First-principles data

With DFT (PBEsol), we obtain for ZnSe (space group R3m, #160) a me* of 0.09 m0. In the lab, ZnSe (F-43m) shows an electron mass of 0.17 m_e.